Simulation summary

trigonal Ba5O4F2 (P-3m1, trigonal) was studied in HSE06, where its theoretical least direct gap equals 3.75 eV. Within HSE06, SrBeS2 (I-42d) is found to have a theoretical least direct gap of 3.60 eV and a theoretical band gap with spin-orbit coupling of 3.60 eV. tetragonal Li2ScInO4 (I-4m2, tetragonal) was studied in HSE06, where its theoretical least direct gap equals 5.03 eV. CsY3Sb2Te2 (R-3m) was studied in HSE06, where its theoretical least direct gap equals 1.59 eV. Within HSE06, Ge2S3F (R3) is found to have a theoretical least direct gap of 1.02 eV. monoclinic K2W7S16 (Pc, monoclinic) was studied in HSE06, where its theoretical least direct gap equals 2.32 eV. CuZr2N3 (P63/mmc) was studied in r²SCAN, where its theoretical least direct gap equals 1.88 eV. Within HSE06, triclinic MgInO(PO4) (P-1, triclinic) is found to have a theoretical least direct gap of 5.18 eV and a theoretical band gap with spin-orbit coupling of 5.18 eV. Within HSE06, hexagonal BaGa4O7 (P6_3/m, hexagonal) is found to have a theoretical least direct gap of 4.95 eV. trigonal Mg3AsP (P3m1, trigonal) was studied in HSE06, where its theoretical least direct gap equals 2.20 eV. Within HSE06, cubic Er3Sb5O12 (I-43m, cubic) (remark: 4f levels left out) is found to have a theoretical least direct gap of 4.24 eV. Zn2SiO4 phase II was studied in r²SCAN+rVV10, where its theoretical least direct gap equals 3.47 eV. Measurements on Zn2SiO4 (willemite, R-3) find a band gap of 5.4 eV. Within HSE06+D3, tetragonal Cu2InAlTe4 (I-42m, tetragonal) is found to have a theoretical least direct gap of 1.34 eV, a theoretical band gap with spin-orbit coupling of 1.10 eV, a density of 5.87 g/cm³ and an energy above competing phases of 3 meV/atom. Si3(BO3)4 (I-43d) was studied in HSE06, where its theoretical least direct gap equals 8.07 eV. Within HSE06, rock-salt SrO is found to have a theoretical least direct gap of 4.89 eV and a theoretical band gap with spin-orbit coupling of 4.77 eV. In experiments on it, the smallest direct gap is 5.79 eV (NaCl type, single crystal, 2 K, direct gap at X point) and the band gap is 5.7 eV. tetragonal K2NiO2 (I4/mmm, tetragonal) was studied in r²SCAN+U, where its theoretical least direct gap equals 2.75 eV. tetragonal K4MgSi2Se2 (P-42m, tetragonal) was studied in HSE06, where its theoretical least direct gap equals 1.92 eV and its theoretical band gap with spin-orbit coupling equals 1.15 eV. Within HSE06, hexagonal Ir2(SeO3)3 (P6_3/m, hexagonal) is found to have a theoretical least direct gap of 3.21 eV. orthorhombic Ca3Ag3Mg4F17 (Pmc2_1, orthorhombic) was studied in HSE06, where its theoretical least direct gap equals 4.52 eV. orthorhombic YHO (Pnma, orthorhombic) was studied in HSE06, where its theoretical least direct gap equals 4.72 eV and its theoretical band gap with spin-orbit coupling equals 3.97 eV. When YHO (fcc) is measured, the optical gap is 3.6 eV (film, direct allowed transitions, approximate value). Within HSE06, MgSnAs2 (Pna21) is found to have a theoretical least direct gap of 1.38 eV. cubic TlBH4 (F-43m, cubic) was studied in HSE06, where its theoretical least direct gap equals 4.83 eV. Within HSE06, omeiite (OsAs2) is found to have a theoretical least direct gap of 1.61 eV and a theoretical band gap with spin-orbit coupling of 1.22 eV. As measured, it has an optical gap of 0.9 eV (at 300 K, by optical reflection, on a polycrystal). Within HSE06, Al3BC (R3m) is found to have a theoretical least direct gap of 1.18 eV.